C1 Mg1 N2 Nb2 in P-3m1
functional: a learned potential, at 300 K with vibrations, on a structure that the potential relaxed and DFT didn't
vibrationally corrected equilibrium volume at 300 K (machine learning interatomic potential): 10.72 Å³/atom

As2 Ni2 Pr1 in I4/mmm
functional: a learned potential, at 300 K with vibrations, on a structure that the potential relaxed and DFT didn't
vibrationally corrected equilibrium volume at 300 K (machine learning interatomic potential): 16.59 Å³/atom

Ni1 P4 Si3 in I-42m
functional: a learned potential, at 300 K with vibrations, on a structure that the potential relaxed and DFT didn't
vibrationally corrected equilibrium volume at 300 K (machine learning interatomic potential): 17.27 Å³/atom
observed: volume 17.22 Å³/atom (diffraction)

SrCaSn in Pnma
functional: a learned potential, at 300 K with vibrations, on a structure that the potential relaxed and DFT didn't
vibrationally corrected equilibrium volume at 300 K (machine learning interatomic potential): 34.74 Å³/atom
observed: volume 35.12 Å³/atom (diffraction)

Ni2 Sn1 Y2 in Immm
functional: a learned potential, at 300 K with vibrations, on a structure that the potential relaxed and DFT didn't
vibrationally corrected equilibrium volume at 300 K (machine learning interatomic potential): 19.83 Å³/atom

B6 Co6 La1 Ni6 in R-3m
functional: a learned potential, at 300 K with vibrations, on a structure that the potential relaxed and DFT didn't
vibrationally corrected equilibrium volume at 300 K (machine learning interatomic potential): 10.12 Å³/atom

In1 Pd1 Tb1 in P-62m
functional: a learned potential, at 300 K with vibrations, on a structure that the potential relaxed and DFT didn't
vibrationally corrected equilibrium volume at 300 K (machine learning interatomic potential): 21.61 Å³/atom

Bi3 La4 in I-43d
functional: a learned potential, at 300 K with vibrations, on a structure that the potential relaxed and DFT didn't
vibrationally corrected equilibrium volume at 300 K (machine learning interatomic potential): 33.43 Å³/atom